Q: What does PBE+D3(BJ) give for Sc$_3$B$_5$Sb$_8$ [No. 156] (on the lattice of Al3B5Sb8)?
A: The density of states within about 0.4 eV of the Fermi level is 0.572 states/eV per atom.

Task: estimate the DFT-PBEsol result for NaFeO$_2$ (sodium ferrite) [No. 12] (+1% uniaxial strain along [001]).
Answer: volume 10 Å³/atom
As measured, unstrained NaFeO2 (Pna21) has a volume of 13.60 Å³/atom (diffraction).

Task: estimate the DFT (LDA) result for stishovite (silica) (+3.6% shear strain between [100] and [001]).
Answer: theoretical band gap 5.6 eV
Measurements on unstrained SiO2 (P42/mnm) find an optical gap of 8.75 eV (single crystal, 290 K, optical absorption threshold).

Q: What does MACE-MPA-0 (machine-learned potential) give for LaN$_3$O$_6$ [No. 160] (-3.6% biaxial strain in the (0001) plane) (remark: doubtful: it relaxed to a cell whose proportions differ from the given one's by over 8%)?
A: The volume is 14 Å³/atom.

Task: estimate the PBE+D3(BJ) result for VPtS$_2$Se$_2$ [No. 12] (+2% uniaxial strain along [001]).
Answer: longest distance from Pt to its first shell of neighbours 2.556 Å and mean transverse strain -0.753 %

Task: estimate the DFT (LDA) result for HfZrBr4Cl4 [P2] (remark: doubtful: it includes the strain energy of another functional's geometry).
Answer: formation energy -1.9 eV/atom

Q: What does vdW-DF-cx give for Pt$_2$Ge [No. 62]?
A: The density of states within about 0.4 eV of the Fermi level is 0.242 states/eV per atom.

Task: estimate the optB88-vdW result for SrPbTi$_2$O$_6$ [No. 123].
Answer: theoretical smallest direct gap 2.008 eV

Q: What does rVV10 give for W$_2$MoS$_6$ [No. 156] (remark: without LO-TO splitting)?
A: The highest zone-center phonon is 445 cm-1.

Q: What does HSEsol give for TiSiO$_4$ (titanium orthosilicate) [No. 65]?
A: The theoretical band gap is 2.6 eV.

Task: estimate the DFT-PBE result for Ge$_3$Sb$_4$ [No. 176] (remark: doubtful).
Answer: formation energy 0.2 eV/atom

Task: estimate the DFT (LDA) result for YSbTe4 [P-6m2] (on the lattice of BiSbTe4).
Answer: theoretical band gap 0.0 eV